With DFT-HSE06, we obtain for In5AlP6 [Pm] a calculated smallest direct gap of 1.750 eV.

Calculations on C11H8BrN3O [P-1] (under 4 GPa) with rVV10 yield a calculated smallest direct gap of 1.933 eV.

Calculations on K2 Pd1 S2 [Pbam] with RS-DDH yield a calculated smallest direct gap of 2.981 eV.

With rMGGAC, we obtain for Ag3 S4 Tl1 Zr1 [P-43m] (biaxially strained by +1% in the (001) plane) a calculated smallest direct gap of 2.928 eV.

Calculations on Al1 Au2 B1 Se4 [I-4] with WC yield a calculated smallest direct gap of 0.236 eV.

With DFT-HSE06, we obtain for C3 Sc4 [I-43d] (biaxially strained by +1% in the (001) plane) a calculated smallest direct gap of 1.054 eV, an energy relative to the unstrained cell of 1.935 meV/atom and a mean in-plane stress, positive in tension of 2.322 GPa.

Calculations on Al1 Ga4 In1 P6 [Pmm2] (uniaxial strain ∥ [001]: +3%) with DFT-HSE06 yield a calculated smallest direct gap of 2.344 eV, a hole mass (harmonic mean over directions) of 0.251 m_e, an energy relative to the unstrained cell of 5.773 meV/atom and a uniaxial stress, positive in tension of 2.985 GPa.

With r2SCAN+D3(BJ), we obtain for Sc3Cu3SeS5 [P31m] a calculated smallest direct gap of 1.716 eV.

Calculations on Ga1 N2 Y1 [C2/m] (lattice parameters set to YInN2 values) with HSE06@PBE yield a calculated smallest direct gap of 1.585 eV.

Calculations on In1 S1 [P63/mmc] with HSE06+D3 yield a calculated smallest direct gap of 1.824 eV and a hole mass (harmonic mean over directions) of 0.434 m_e. As measured, In1 S1 (orthorhombic, Pnnm) has a smallest direct gap of 2.58 eV (single crystal, 10 K, optical absorption).

Calculations on Al3Ga3S6TeSe2 [Cm] (+3% biaxial strain in the (001) plane) with DFT-PBEsol yield a calculated smallest direct gap of 0.642 eV.

With DFT-r2SCAN, we obtain for RbPbBr3 [Pnma] (on the lattice of CsPbBr3) a calculated smallest direct gap of 3.424 eV.